First-principles data

At the HSE level, Cl2HgSb2Se2 (C2/m, monoclinic) (+2.4% (001) biaxial strain) shows a calculated band gap of 1.3 eV.
According to LDA, B3 BeTe (uniaxially strained by +1.5% along [001]) has a calculated band gap of 1.9 eV. Measurements on unstrained BeTe (zincblende, F-43m) find a band gap of 2.7 eV.
At the HSE level, Sb2TiZr (R-3m, rhombohedral) shows a calculated band gap of 0.0 eV.
At the GW (G0W0 from r2SCAN) level, HfI6V (C2/m, monoclinic) shows a calculated band gap of 2.0 eV.
At the r2SCAN+SOC level, Zr6PtPd (Pm-3) shows a calculated band gap of 0.0 eV.
At the r²SCAN level, Mg3CdTe4 (P-43m) (-1.5% uniaxial strain along [111], other dimensions held) shows a calculated band gap of 2.4 eV. When Mg3CdTe4 (alloy, F-43m) is measured, the band gap is 2.8 eV (film).
At the GGA-PBEsol level, HNTi (F-43m, cubic) ([001]–[110] shear strain: +1.5%) shows a calculated band gap of 0.3 eV.
According to HSE, GaRh2Ta (I4/mmm, tetragonal) has a calculated band gap of 0.0 eV.